DFT results

AlSc3O6 (R3), under uniaxial strain of +3% in the [0001] direction, other dimensions fixed
functional: AM05
remark: doubtful
hole eff. mass (directional harmonic avg.): 2.259 m₀

NaH2OCl (Cmcm), under 1.5 GPa
functional: PBEsol
calculated min. direct gap: 5.304 eV

diniobium pentoxide (Cmmm)
functional: PBEsol
atomic volume: 13.7 Å³ per atom
experiment: Nb2O5 (C2/c): volume = 11.91 Å³/atom (diffraction)

BaK2S2 (P-3m1)
functional: r²SCAN+D3(BJ)
E_f: -1.76 eV per atom

Cd4ZnSe5 (I-4m2), +1.6% uniaxial strain along [001]
functional: WC
calculated electronic band gap: 0.40 eV

LuIn3 (Pm-3m)
functional: PBEsol
E_f: -0.38 eV per atom

Mg3As2 (Pn-3m), +2.4% biaxial strain in the (001) plane
functional: PBEsol
strain energy Es: 8.377 meV/atom
mean biaxial stress (tension positive): 2.322 GPa

ordered In0.5Ga0.5AlO3 (Cm)
functional: PBE
atomic volume: 11.2 Å³ per atom